Simulation summary

compound  space group  case  theory  remark  result  expt.
rhombohedral ordered Mg0.5Zn0.5O  R3m  -  DFT (PBE)  -  lowest optical phonon at the zone centre (negative if imaginary) 132.1 cm⁻¹  -
rhombohedral PbHfO3  R3m  -  DFT-LDA  -  theoretical band gap 2.97 eV  PbHfO3 (perovskite, Pbam): band gap = 3.4 eV (optical measurement)
tetragonal ordered Zr0.5Ti0.5N  P4/mmm  +0.5% strain applied along the [001] axis  PET-OMat-S (machine-learned potential)  without LO-TO splitting  highest zone-center phonon frequency 538 cm⁻¹  -
hexagonal TaNb5N6  P-62m  -  AM05  -  density of states within about 0.4 eV of the Fermi level 0.202 states/eV per atom  -